Computed values

Ruddlesden-Popper Co2F7K3
functional: r2SCAN
maximum local moment m_max: 2.56 μB
net magnetization: 0.00 T
magnetic energy difference ΔE = E_other − E_FM (lowest-energy other order): -88 meV per magnetic atom

triclinic Fe5Li2S8 [No. 1]
functional: r2SCAN
maximum local moment m_max: 3.41 μB
net magnetization: 0.15 T
magnetic energy difference ΔE = E_other − E_FM (lowest-energy other order): -451 meV per magnetic atom

monoclinic Co5Li3O10 [No. 12]
functional: r2SCAN+U
maximum local moment m_max: 1.02 μB
net magnetization: 0.00 T
magnetic energy difference ΔE = E_other − E_FM (lowest-energy other order): -14 meV per magnetic atom

AuUTe [P4/nmm]
functional: PBE
maximum local moment m_max: 2.46 μB
net magnetization: 0.42 T
unsigned degree of spin polarisation at E_F: 92 %
magnetic energy difference ΔE = E_other − E_FM (lowest-energy other order): 31 meV per magnetic atom

B2 GdMg [No. 221]
functional: PBE
maximum local moment m_max: 7.20 μB
net magnetization: 1.57 T
unsigned degree of spin polarisation at E_F: 8 %
magnetic energy difference ΔE = E_other − E_FM (lowest-energy other order): 0.0 meV per magnetic atom
experiment: net moment 2.5 μB/atom (roughly, the net moment of a canted state, at a low temperature, by magnetisation measurements)

tetragonal Cs4F4NiO [No. 139]
functional: r2SCAN+U
maximum local moment m_max: 1.68 μB
net magnetization: 0.00 T
magnetic energy difference ΔE = E_other − E_FM (lowest-energy other order): -76.5 meV per magnetic atom

triclinic Cr2Li4O7Re [No. 1]
functional: r2SCAN+rVV10
maximum local moment m_max: 2.32 μB
net magnetization: 0.29 T
magnetic energy difference ΔE = E_other − E_FM (lowest-energy other order): -157 meV per magnetic atom

triclinic BBa5Fe11O23 [No. 1]
functional: r2SCAN
maximum local moment m_max: 3.82 μB
net magnetization: 0.10 T
magnetic energy difference ΔE = E_other − E_FM (lowest-energy other order): -422 meV per magnetic atom

Cs2NaMnBr6 [I4/mmm]
functional: r2SCAN+U+rVV10
maximum local moment m_max: 4.06 μB
net magnetization: 0.15 T
unsigned degree of spin polarisation at E_F: 100 %
magnetic energy difference ΔE = E_other − E_FM (lowest-energy other order): 15 meV per magnetic atom

Sc2Pb [P63/mmc]
functional: r2SCAN
maximum local moment m_max: 0.81 μB
net magnetization: 0.32 T
unsigned degree of spin polarisation at E_F: 50 %
magnetic energy difference ΔE = E_other − E_FM (lowest-energy other order): 48 meV per magnetic atom

triclinic Cl8CrGa2Hg [No. 2]
functional: r2SCAN+U
maximum local moment m_max: 3.35 μB
net magnetization: 0.00 T
magnetic energy difference ΔE = E_other − E_FM (lowest-energy other order): -55 meV per magnetic atom

orthorhombic MnO3Tc [No. 62]
functional: r2SCAN+U
maximum local moment m_max: 4.17 μB
net magnetization: 0.00 T
magnetic energy difference ΔE = E_other − E_FM (lowest-energy other order): -152 meV per magnetic atom